Computed values

[SOGGA11] RhCoZnGa (space group F-43m): density of states within about 0.4 eV of the Fermi energy = 0.743 states/eV per atom
[r2SCAN meta-GGA] Ba2Ir3O8 (barium iridium oxide) (space group C2/m), F-for-O substitution (site 2 of 3), sublattice concentration 1/16 (remark: doubtful: the average over energy may be far from the value at the Fermi level itself, and can even change the other way): density of states within about 0.4 eV of the Fermi energy = 0.389 states/eV per atom
[HSE06 hybrid DFT] Y5TiN6 (yttrium titanium nitride) (space group C2/m), P-for-N substitution (site 1 of 2), sublattice concentration 1/18: energy of substitution = 2.01 eV
[r2SCAN+D3(BJ)] Al2Ga6Se5S3 (space group P3m1), neutral H in an interstitial position, supercell size: 48 atoms, reference: pure elements: defect formation energy = 1.59 eV
[r2SCAN+rVV10+SOC] Ta2NbMo2S10 (tantalum niobium molybdenum sulfide) (space group P1), N-for-S substitution (site 5 of 10), sublattice concentration 1/20: density of states within about 0.4 eV of the Fermi energy = 0.311 states/eV per atom
[r2SCAN meta-GGA] SrCaNiSi3 (space group P-62m): average volume per atom = 20.7 A^3/atom
[r2SCAN meta-GGA] Pd3Te2 (space group Cmcm), (110) surface, 11.1 Å film: E_surf = 0.70 J m-2
[rVV10] Pb4Sr2I11Br (space group Pm): mean separation ⟨d⟩ between bromine and its 3 closest neighbors = 3.076 angstrom, mean separation ⟨d⟩ between iodine and its 3 closest neighbors = 3.285 angstrom
[r2SCAN+rVV10] W3CoB3 (tungsten cobalt boride) (space group Cmcm), neutral vacant Co site, supercell size: 42 atoms, reference: pure elements: defect formation energy = 1.50 eV
[r2SCAN+SOC] YNiIn (space group P31m), Ti substituting for Y, 1 in 9: density of states within about 0.4 eV of the Fermi energy = 0.662 states/eV per atom
[rev-vdW-DF2] In2Sb4TeSe7 (space group Pm): average volume per atom = 27.1 A^3/atom
[r2SCAN meta-GGA] intermetallic La2Pt4ZnGa3 (space group P-4m2), neutral antisite La on the Ga sublattice (5-fold site), supercell size: 30 atoms, reference: pure elements: defect formation energy = 1.57 eV
[r2SCAN+D3(BJ)] HfZrTaSe6 (hafnium zirconium tantalum selenide) (space group R3): density of states within about 0.4 eV of the Fermi energy = 0.384 states/eV per atom, excess enthalpy over a mechanical mixture of R-3 Zr2TaSe6 and R-3 Hf2TaSe6 = -0.164 meV per atom
[HSE06 hybrid DFT] intermetallic Ta5Cr (space group Cmmm), neutral vacant Ta site (site 1 of 3), simulation box of 24 atoms: density of states within about 0.4 eV of the Fermi energy = 0.910 states/eV per atom
[rigid-ion Morse (force field)] BaSr4O5 (space group C2/m), (010) surface, 5.5 Å film: E_surf = 1.06 J m-2
[r2SCAN meta-GGA] La2SeS (space group P4/mmm), P-for-S substitution, sublattice concentration 1/8: energy of substitution = 0.90 eV
[r2SCAN meta-GGA] Zn2Cd3MgTe3Se3 (space group Cm): formation energy per atom = -0.74 eV per atom
[PET-OMat-S (machine-learned potential)] Ta3Pd (space group Cmmm), (100) surface, 8.6 Å film: E_surf = 2.50 J m-2
[HSE06 hybrid DFT] Sr2LaMn2O7 (strontium lanthanum manganese oxide) (space group I4mm), neutral vacant O site (site 2 of 5), supercell size: 48 atoms, reference: pure elements (remark: doubtful: it includes the strain energy of another functional's geometry): defect formation energy = 2.16 eV
[PBEsol+SOC] intermetallic V3Co7 (space group C2/m), (100) face, 6.2 Å slab (remark: doubtful): calculated VBM–CBM gap = 0.00 eV
[TM] FeInB2O6 (space group R-3), Hg-for-In substitution, sublattice concentration 1/7 (remark: not the ground state): net spin magnetization integrated over the cell = 30 μ_B, largest local spin magnetic moment μ_spin = 4.019 μ_B
[PET-OMat-S (machine-learned potential)] wurtzite BeO (space group P63mc), Si substituting for Be, 1 in 24: energy of substitution = 6.87 eV
[r2SCAN meta-GGA] SmOBr (space group P4/nmm): average volume per atom = 21.5 A^3/atom; vs experiment: volume 20.50 Å³/atom (diffraction)
[GAM] ZrPtZnIn (space group F-43m), (110) surface, 9.3 Å film: work function Φ = 4.24 eV